DFT results

When IrRhCo10Ni2 in No. 6 is calculated with PBEsol, the average volume per atom is 11.1 Å3/atom.

We ran WC on AgAl2In3Se8 in No. 81 and found that its average volume per atom is 26.3 Å3/atom.

We ran HSE06 on iron(II) tantalate (FeTa2O6) in No. 12 and found that its average volume per atom is 12.4 Å3/atom. In experiments on FeTa2O6 (P42/mnm), the volume is 11.58 Å³/atom (diffraction).

We ran PET-OMat-S (machine-learned potential) on V4Co3Ru in Im-3m and found that its average volume per atom is 12.6 Å3/atom.

We ran r2SCAN on Cu2ZnAlGa in No. 42 and found that its average volume per atom is 14.4 Å3/atom.

We ran PET-OMat-S (machine-learned potential) on Ta4Mo5 in Fmmm and found that its average volume per atom is 16.8 Å3/atom.

We ran PET-OMAD-S (machine-learned potential) on NbCu2Ga in No. 123 and found that its average volume per atom is 13.7 Å3/atom.

We ran MACE-MPA-0 (machine-learned potential) on URuGa in No. 189 and found that its average volume per atom is 18.3 Å3/atom.

We ran PBEsol on V4Rh in No. 12 and found that its average volume per atom is 13.0 Å3/atom.

When Ta3NbC5 in Cm is calculated with PBEsol, the average volume per atom is 11.8 Å3/atom.

We ran r2SCAN on RuPd7Pt in Imm2 (remark: doubtful: the cells may be in different spin or electronic states, so their differences needn't come from the stated change) and found that its average volume per atom is 15.0 Å3/atom.

We ran HSE06 on FeAl3 in P42/mnm and found that its average volume per atom is 15.1 Å3/atom.

When MgBeSnPbAs4 in I-4 is calculated with mBEEF, the average volume per atom is 25.4 Å3/atom.

We ran r²SCAN+rVV10 on Pb2Sn4S3Se3 in No. 10 and found that its average volume per atom is 26.2 Å3/atom.

We ran SevenNet-0 (machine-learned potential) on Mg4CeNdSi4 in No. 139 and found that its average volume per atom is 20.9 Å3/atom.

When Sc6Ag5Sn in No. 71 is calculated with r2SCAN, the average volume per atom is 20.4 Å3/atom.